First-principles data

- V2C (Pbcn): RPBE mean atomic volume 11.1 Å³ per atom [measured: volume 10.99 Å³/atom (diffraction)]
- CaB6 (Pm-3m): r2SCANh mean atomic volume 10.1 Å³ per atom [measured: volume 10.17 Å³/atom (diffraction)]
- α-zirconium monosilicide: revPBE+D3 mean atomic volume 16.9 Å³ per atom [measured: volume 17.41 Å³/atom (diffraction)]
- orthorhombic Ba2YCu3O7 (yttrium barium cuprate) (Pmmm): r2SCAN+D3 mean atomic volume 13.1 Å³ per atom [measured: volume 13.28 Å³/atom (diffraction)]